## L12 Pt3In (Pm-3m), +0.75% uniaxial strain along [111]
DFT-HSE06 results
DOS within ~0.2 eV of EF: 0.594 states/eV per atom
mean Fermi speed: 4.947 10⁵ m/s
energy difference ΔE with respect to the unstrained lattice: 0.555 meV atom⁻¹
axial stress under uniaxial loading (tensile positive): 1.613 GPa

## NaLiCdO2 (P3m1), -3% biaxial strain in the (11-20) plane
DFT-r2SCAN results
atomic volume: 11.9 Å³/atom

## RbAlAsH (P3m1)
DFT-PBEsol results
remark: doubtful
directional harmonic mean hole mass ⟨1/mh*⟩⁻¹: 0.459 m₀

## MgTe (R3m), at 0.5 GPa
PET-OMat-S (machine-learned potential) results
atomic volume: 34.0 Å³/atom
experiment: MgTe (P63mc) at ambient pressure: volume = 32.42 Å³/atom (diffraction)